First-principles data

Compound & Space group & System & Functional & Result & experiment \\
\hline
Ag3SnP7 & P21/m & +2% biaxial strain in the (001) plane & DFT (r2SCAN) & lattice constant a 6.505 Å; lattice constant b 11.36 Å; lattice constant c 6.496 Å; density 4.818 g/cm³; mean distance to the nearest neighbour 2.322 Å; shortest distance from Sn to its first shell of neighbours 2.652 Å & Ag3SnP7 (P21/m): a = 6.36, b = 11.071, c = 6.518 Å (diffraction structure determination, on the paper's own axes) \\
rhombohedral B1 In1 N2 & R32, rhombohedral & - & rev-vdW-DF2 & lattice constant a 5.122 Å; lattice constant c 20.39 Å; density 4.958 g/cm³; mean distance to the nearest neighbour 1.628 Å; shortest distance from N to its first shell of neighbours 1.419 Å; longest distance from N to its first shell of neighbours 1.543 Å & - \\
monoclinic ordered K$_{0.25}$Na$_{0.75}$CoF$_{3}$ & Pm, monoclinic & - & PBE+U & lattice constant a 5.571 Å; lattice constant b 8.005 Å; lattice constant c 5.709 Å; β of the conventional cell 90.20 ° & - \\
Ba2HgGa2O6 & R-3m & - & DFT (PBEsol) & lattice constant a 5.960 Å; lattice constant c 18.20 Å; density 6.324 g/cm³; mean distance to the nearest neighbour 1.998 Å & - \\
orthorhombic ordered PbHf$_{0.5}$Ti$_{0.5}$O$_{3}$ & Pmm2, orthorhombic & +0.5% (001) biaxial strain & DFT (PBEsol) & lattice constant a 4.033 Å; lattice constant b 7.970 Å; lattice constant c 4.186 Å; density 9.093 g/cm³; mean distance to the nearest neighbour 2.040 Å; shortest distance from O to its first shell of neighbours 1.763 Å & - \\
cubic Hf2 K1 La1 O6 & Fm-3m, cubic & - & DFT (r2SCAN) & lattice constant a 8.219 Å; density 7.549 g/cm³; mean distance to the nearest neighbour 2.225 Å; shortest distance from O to its first shell of neighbours 2.055 Å; longest distance from O to its first shell of neighbours 2.055 Å & - \\
monoclinic O8 Ti3 V1 & C2/m, monoclinic & -1.5% (100) biaxial strain & DFT (PBEsol) & lattice constant a 9.331 Å; lattice constant b 5.739 Å; lattice constant c 4.509 Å; density 4.436 g/cm³; mean distance to the nearest neighbour 1.912 Å; shortest distance from Ti to its first shell of neighbours 1.918 Å & - \\
tetragonal Ag3 Br2 I1 & I4/mmm, tetragonal & - & DFT (PBEsol) & lattice constant a 4.114 Å; lattice constant c 17.18 Å; density 6.969 g/cm³; mean distance to the nearest neighbour 2.811 Å & - \\
hexagonal N1 Nb1 & P6$_{3}$mc, hexagonal & - & DFT (LDA) & lattice constant a 3.129 Å; lattice constant c 5.899 Å; density 7.099 g/cm³; mean distance to the nearest neighbour 1.950 Å; shortest distance from Nb to another atom 1.950 Å & N1 Nb1 (fcc, Fm-3m): density = 8.4 g/cm³ (298 K) \\
Ta6CN2 & C2/m & - & DFT (r2SCAN) & lattice constant a 11.15 Å; lattice constant b 3.100 Å; lattice constant c 7.252 Å; density 15.34 g/cm³; mean distance to the nearest neighbour 2.179 Å; β of the conventional cell 103.6 ° & - \\
Sc7Hf4Co4 & Fm-3m & - & DFT (PBE) & lattice constant a 13.16 Å & - \\
VNbO4 & Cmmm & at 4 GPa & DFT (PBEsol) & lattice constant a 6.535 Å; lattice constant b 6.621 Å; lattice constant c 2.937 Å; density 5.432 g/cm³; mean distance to the nearest neighbour 1.957 Å & - \\